PBEsol+DMFT gives Zr2CrN (P-3m1) a calculated band gap of 0.00 eV. HSE06 gives Sc3Ru2Ir (P4/mmm) a calculated band gap of 0.00 eV. HSE06 predicts that Ga3AlP2As2 (R3m) has a calculated band gap of 2.00 eV. r²SCAN0 gives Ba4PIBr4 (Cm) a calculated band gap of 3.25 eV. HSE12+SOC gives Ga8PAs5Sb2 (R3m) (on the lattice of Al8PAs5Sb2) a calculated band gap of 0.31 eV. Experimentally, unstrained Sc2Se3 (Fddd) has a band gap of 2.13 eV. SCAN+rVV10 predicts that Sc2Se3 (R-3c) (on the lattice of Sc2S3) has a calculated band gap of 1.16 eV. PBEsol predicts that CsNa2BiBr6 (R3) (+2.4% biaxial strain in the (0001) plane) has a calculated band gap of 3.46 eV. MS-PBEl predicts that La2PdCuGe2 (P-6m2) has a calculated band gap of 0.00 eV. PBEsol+SOC gives MgTiRuIr (F-43m) a calculated band gap of 0.00 eV. r2SCAN gives V3Zn (P4/mmm) a calculated band gap of 0.00 eV. SOGGA11 predicts that WMo5 (C2/m) has a calculated band gap of 0.00 eV. PBEsol gives Cd3S2Se (R3m) a calculated band gap of 0.69 eV. HSE06 gives Nb4N5 (I4/m) (+0.8% biaxial strain in the (001) plane) a calculated band gap of 0.00 eV. WC gives Sc2Cu2Zn (Immm) a calculated band gap of 0.00 eV. HSE06 gives VSi2C3 (P3m1) a calculated band gap of 0.00 eV. HSE12s gives In2S (P-3m1) a calculated band gap of 0.00 eV. HSE06 predicts that Al2Tl2SSe3 (P3m1) (-3% biaxial strain in the (0001) plane) has a calculated band gap of 0.19 eV. r2SCAN gives CaTe2 (I4/mcm) a calculated band gap of 0.32 eV. EV93 predicts that LaCN2F (Cmcm) has a calculated band gap of 2.91 eV. In experiments on unstrained ScCuO2 (3-layer polytype, R-3m), the optical gap is 3.88 eV (powder, UV-vis absorption spectra). r2SCAN gives delafossite ScCuO2 (R-3m) (-2.4% uniaxial strain along [1-100]) a calculated band gap of 2.36 eV. HISS gives In4BP2Sb3 (R3m) a calculated band gap of 0.00 eV. Experiment gives HfO2 (phase not stated) a band gap of 6.0 eV (gate dielectric). LDA predicts that HfO2 (P-3m1) has a calculated band gap of 4.33 eV. rVV10 gives Zr4S2Te5Se (P1) (remark: doubtful: it relaxed to a cell whose proportions differ from the given one's by over 8%) a calculated band gap of 0.00 eV. HSEsol gives InGaBP3 (Imm2) a calculated band gap of 1.14 eV. HISS gives SrCuBi (I41md) (remark: doubtful) a calculated band gap of 0.29 eV. HSE06 gives Mo2ZrN (Cmmm) a calculated band gap of 0.00 eV. LDA predicts that YZrPb (P4/nmm) has a calculated band gap of 0.00 eV. HSEsol gives PtIn4 (Pm-3m) (on the lattice of CoIn4) a calculated band gap of 0.00 eV. When unstrained Sn3SSe5 (alloy, P-3m1) is measured, the optical gap is 1.41 eV (300 K, piezoreflectance). HSE06+D3(BJ) gives Sn3SSe5 (R3) (+1.2% shear strain between [1-100] and [11-20]) a calculated band gap of 1.38 eV. In the lab, BaNb2O6 (C2221) shows a band gap of 3.84 eV (powder, diffuse reflectance). DD-RSH-CAM gives BaNb2O6 (C2/m) a calculated band gap of 6.55 eV. HSE06 gives IrPt2Al2 (P-3m1) (at 10 GPa) a calculated band gap of 0.00 eV. HSE06 predicts that GaScAl2N4 (Cm) has a calculated band gap of 3.26 eV.